Al2NbRu4Ti [No. 166] was studied in LDA (remark: doubtful: it includes the strain energy of another functional's geometry), where its ΔE_f equals -0.7 eV/atom.
Li2HfWO6 [P4/m] was studied in r²SCAN, where its calculated E_g^dir equals 2.616 eV.
Al6Fe [No. 63] was studied in revPBE, where its density of states N(E) averaged over approximately E_F ± 0.4 eV equals 0.330 states/eV per atom.
Within revTPSS, Pb2SeTe2Zn [No. 156] (remark: doubtful: it includes the strain energy of another functional's geometry) is found to have a ΔE_f of -0.3 eV/atom.
Within PBEsol, BaO9Sn3Sr2 [No. 123] ((001) plane strained biaxially by +1.6%, remaining dimensions unchanged) is found to have an energy difference ΔE with respect to the unstrained lattice of 7.313 meV/atom and an avg. in-plane stress (+ = tension) of 5.519 GPa.
Within HSEsol, Cu2InGaSe4 [I-4] is found to have a calculated bandgap of 1.0 eV.
In experiments on Sb2SeTe2 (R-3m), the band gap is 0.34 eV (296 K, optical transmission). Sb2SeTe2 [No. 160] was studied in HSE06, where its calculated E_g^dir equals 0.672 eV.
Within PBEsol, Ta5NbN6 [P-62m] is found to have a density of states N(E) averaged over approximately E_F ± 0.4 eV of 0.113 states/eV per atom.
Within r²SCAN, CrO8RuSr4 [No. 65] is found to have a magnetic moment per atom of 0.0 μB per atom.
Experimentally, NiZr (Cmcm) at ambient pressure has a volume of 16.65 Å³/atom (diffraction). Within PBE, NiZr [No. 123] (pressure: 7.5 GPa) is found to have a volume per atom of 16 Å^3/atom.
Within r²SCAN, luzonite-type Ga0.75Al0.25As (pressure: 2 GPa) is found to have an ε_s of 12.
ordered VS1.75Se0.25 [No. 160] was studied in PBE, where its ΔE_f equals -0.8 eV/atom.